Task: estimate the PET-MAD-S 1.6 (machine-learned potential) result for beta-Ti3Au in Pm-3n ((001) plane strained biaxially by +2%).
Answer: V/N 17 Å³/atom
Experimentally, unstrained Ti3Au (Pm-3n) has a volume of 16.54 Å³/atom (diffraction).

Task: estimate the DFT (PBEsol) result for Ti3V2N5 in R-3m (at 20 GPa).
Answer: V/N 8 Å³/atom